First-principles data

We ran DFT (PBEsol) on Mo2WRu3Ni6 (space group C2/m) (biaxially strained by -1.2% in the (001) plane) and found that its density of states within about 0.4 eV of the Fermi level is 0.871 states/eV per atom, its energy relative to the unstrained cell is 6.501 meV/atom and its mean in-plane stress, positive in tension is -7.205 GPa.
When rhombohedral Sb2Te3 (under uniaxial strain of +0.8% in the [1-100] direction) is calculated with r2SCAN+D3(BJ) (remark: without LO-TO splitting), the top optical phonon is 172 cm⁻¹. Experimentally, unstrained Sb2Te3 (rhombohedral layered tetradymite type, R-3m) has a highest zone-centre phonon of 165.3 cm⁻¹ (single crystal, 300 K, Raman spectroscopy).
When CsZn2BO3Cl2 (space group R32) is calculated with DFT (r2SCAN), the volume is 23.1 Å³ per atom.
We ran PBEsol+DMFT on MoP2 (space group C2/m) and found that its largest lasting moment of a d shell in the paramagnet is 0.065 μB, its largest instantaneous moment of a d shell is 1.712 μB and its mass enhancement of the quasiparticles is 1.061.
We ran SG4 on Sr2AgAl (space group P4/mmm) and found that its lowest optical phonon at the zone centre (negative if imaginary) is 75.50 cm⁻¹.
When NiCu3In2 (space group P-3m1) is calculated with mBEEF, the computed band gap is 0.00 eV.
When ordered AlAs0.25Sb0.75 (space group I-42m) is calculated with PBEsol+D3, the computed band gap is 1.05 eV.
We ran M06-SX on wurtzite ZnS (space group P63mc) (+2.4% uniaxial strain along [11-20], other dimensions held) and found that its computed band gap is 3.44 eV. In experiments on unstrained ZnS (2H, P63mc), the band gap is 3.91 eV (2 K, gap at Gamma).
When Na2InYIBr5 (space group P1) is calculated with DFT (PBEsol), the static permittivity is 9.9.
We ran DFT (r2SCAN) on LuSnSbO6 (space group P312) and found that its density is 7.424 g/cm³, its mean distance to the nearest neighbour is 2.030 Å, its lattice constant a is 5.273 Å, its lattice constant c is 4.750 Å and its mean distance from the Sn site to its 6 nearest neighbours is 2.064 Å.
When ordered Zr0.5Ti0.5ZnSi2 (space group P4mm) is calculated with PET-OMAD-S (machine-learned potential), the energy of formation is -0.49 eV per atom.
When Ti3Ir2PtAl3 (space group P-62m) is calculated with DFT (r2SCAN), the density is 9.671 g/cm³, the mean distance to the nearest neighbour is 2.606 Å, the lattice constant a is 7.205 Å, the lattice constant c is 3.071 Å and the mean distance from the Pt site to its 6 nearest neighbours is 2.526 Å.
We ran hybrid DFT (HSE06) on scheelite-type YVO4 (biaxially strained by -1% in the (100) plane) and found that its computed smallest direct gap is 4.365 eV. In the lab, unstrained YVO4 (zircon, I41/amd) shows a band gap of 3.8 eV (single crystal, optical absorption and reflectance).
We ran PET-OMat-S (machine-learned potential) on Mg6Ga3Si2Ge (space group C2) and found that its volume is 19.8 Å³ per atom.
We ran EAM (force field) on MgAg2Al2 (space group C2/m) (biaxially strained by +1.2% in the (001) plane) (remark: doubtful: it relaxed to a cell whose proportions differ from the given one's by over 8%) and found that its energy relative to the unstrained cell is 1.822 meV/atom and its mean in-plane stress, positive in tension is 1.324 GPa.
When NbRu2Al (space group Fm-3m) (+0.5% biaxial strain in the (001) plane) is calculated with DFT (r2SCAN), the volume is 14.7 Å³ per atom. Experiment gives unstrained NbRu2Al (Fm-3m) a volume of 14.43 Å³/atom (diffraction).